First-principles data

Task: estimate the DFT-PBEsol result for cristobalite-type BAsO4.
Answer: modulus of rigidity (Hill average) 40.98 GPa, E_Hill 97.43 GPa, elastic modulus C11 113.3 GPa, elastic modulus C12 -11.91 GPa and elastic modulus C13 44.62 GPa

Task: estimate the DFT-PBEsol result for intermetallic TiPtAl2 [No. 156].
Answer: elastic modulus C44 53.56 GPa, ν_VRH 0.324, longitudinal acoustic velocity (polycrystalline average) 5.071 km/s, polycrystalline shear wave velocity 2.585 km/s and Debye temperature from elastic constants 345.9 K

When LiF (Fm-3m) is measured, the optical gap is 12.61 eV (at an unstated temperature).
Task: estimate the DFT (LDA) result for LiF [Fm-3m].
Answer: calculated energy band gap 9.02 eV

Q: What does PET-OMat-S+D3(BJ) (machine-learned potential) give for cubic Li3Sb ([110] axis strained uniaxially by +1.6%)?
A: The energy difference ΔE with respect to the unstrained lattice is 0.901 meV per atom and the σ (uniaxial, tension positive) is 1.086 GPa.

In the lab, unstrained FeSe2 (Pnnm) shows a band gap of 0.9 eV.
Task: estimate the TASK result for marcasite-type FeSe2 [No. 58] (+2.4% biaxial strain parallel to (100), zero out-of-plane strain).
Answer: calculated energy band gap 0.88 eV

As measured, unstrained GaP (F-43m) has an electron mass of 0.35 m_e (298 K).
Q: What does DFT-PBEsol give for 3C-GaP (ε_biax = -1.5% in the (001) plane)?
A: The effective mass of electrons is 0.31 m₀.

Task: estimate the DFT-PBEsol result for Zn2STe [No. 160] (ε_biax = +0.75% in the (0001) plane).
Answer: mean atomic volume 23.7 Å^3/atom

Q: What does DFT-PBEsol give for Be [P63/mmc] (remark: without LO-TO splitting)?
A: The highest optical phonon frequency at Γ is 702 cm⁻¹.

Task: estimate the HSE06@PBE result for AlB2As3 [No. 119].
Answer: calculated energy band gap 1.29 eV

Task: estimate the r2SCAN+rVV10 result for C [No. 166] (ε_biax = -1% in the (0001) plane).
Answer: energy difference ΔE with respect to the unstrained lattice 7.424 meV per atom and mean biaxial stress (tension positive) -13.20 GPa

In experiments on LaRh2 (Fd-3m), the volume is 18.49 Å³/atom (diffraction).
Q: What does DFT-PBE give for cubic Laves phase LaRh2?
A: The mean atomic volume is 19.1 Å^3/atom.

Task: estimate the DFT-PBEsol result for Nb2AsP3 [No. 8].
Answer: polycrystalline shear wave velocity 4.188 km/s and Debye temperature from elastic constants 545.9 K

Task: estimate the PW91 result for Mg3ZnO4 [P4/mmm].
Answer: mean atomic volume 9.9 Å^3/atom

Task: estimate the PBEsol on HSE06 bands + spin-orbit coupling result for GeSiC2 [No. 115] (remark: doubtful).
Answer: directionally averaged electron mobility at 300 K 1336 cm²/Vs, 300 K electron mobility parallel to the basal plane 1009 cm²/Vs, average electron mobility μ_e parallel to the strain plane at 300 K 1500 cm²/Vs, electron drift mobility at 300 K, perpendicular to the strain plane 1009 cm²/Vs, hole mobility at 300 K averaged over x, y and z 381.1 cm²/Vs and hole mobility perpendicular to the c axis at 300 K 384.0 cm²/Vs

Task: estimate the DFT-PBEsol result for TlSbTe2 [No. 166].
Answer: elastic modulus C44 34.62 GPa, ν_VRH 0.249, longitudinal acoustic velocity (polycrystalline average) 2.978 km/s, polycrystalline shear wave velocity 1.721 km/s and Debye temperature from elastic constants 178.5 K

Task: estimate the PET-OMAD-S (machine-learned potential) result for intermetallic YAg [No. 166].
Answer: ν_VRH 0.320, longitudinal acoustic velocity (polycrystalline average) 3.834 km/s, polycrystalline shear wave velocity 1.971 km/s and Debye temperature from elastic constants 231.2 K

Q: What does DFT-PBEsol give for half-Heusler YPtSb?
A: The modulus of rigidity (Hill average) is 53.30 GPa, the E_Hill is 137.8 GPa, the elastic modulus C11 is 180.3 GPa, the elastic modulus C12 is 75.98 GPa, the elastic modulus C44 is 54.06 GPa and the ν_VRH is 0.293.

In the lab, unstrained SiO2 (P3221) shows a volume of 12.56 Å³/atom (diffraction).
Q: What does PET-OMAD-S+D3(BJ) (machine-learned potential) give for β-cristobalite SiO2 [I-42d] (+1% biaxial strain in the (001) plane)?
A: The mean atomic volume is 14.7 Å^3/atom.

When CdTe (F-43m) is measured, the electron mobility is 1050 cm²/(V s) (300 K, undoped) and the hole mobility is 100 cm²/(V s) (maximum value).
Task: estimate the PBEsol on HSE06 bands + spin-orbit coupling result for zinc-blende CdTe [F-43m].
Answer: directionally averaged electron mobility at 300 K 1290 cm²/Vs, μ_n (∥ stress, 300 K) 1290 cm²/Vs, electron mobility μ_e at 300 K averaged over directions normal to the stress axis 1290 cm²/Vs, hole mobility at 300 K averaged over x, y and z 102.8 cm²/Vs, 300 K mobility of holes in the loading direction 102.8 cm²/Vs and μ_p (⊥ stress, avg., 300 K) 102.8 cm²/Vs

Experimentally, KF (Fm-3m) at ambient pressure has a volume of 19.11 Å³/atom (diffraction).
Q: What does DFT-PBEsol give for KF [Fm-3m] (at 3 GPa)?
A: The mean atomic volume is 17.3 Å^3/atom.

Experimentally, MoB2 (P6/mmm) has a bulk modulus of 317 GPa (powder, synchrotron XRD in a diamond anvil cell to 32.1 GPa).
Task: estimate the PET-MAD-S 1.6 (machine-learned potential) result for alpha-MoB2 [P6/mmm].
Answer: bulk modulus 219 GPa

Task: estimate the DFT-PBEsol result for W3Re2 [R-3m].
Answer: density of states within about 0.2 eV of the Fermi energy 0.703 states/eV per atom, modulus of rigidity (Hill average) 158.2 GPa, E_Hill 412.0 GPa, elastic modulus C11 567.6 GPa, elastic modulus C12 261.3 GPa and elastic modulus C13 217.1 GPa

Q: What does DFT-PBE give for Sr4Se3S [No. 221] (remark: doubtful: it includes the strain energy of another functional's geometry)?
A: The ΔH_f is -2.04 eV per atom.

Task: estimate the DFT-r2SCAN result for MgPbSe2 (magnesium lead selenide) [No. 123].
Answer: mean atomic volume 25.6 Å^3/atom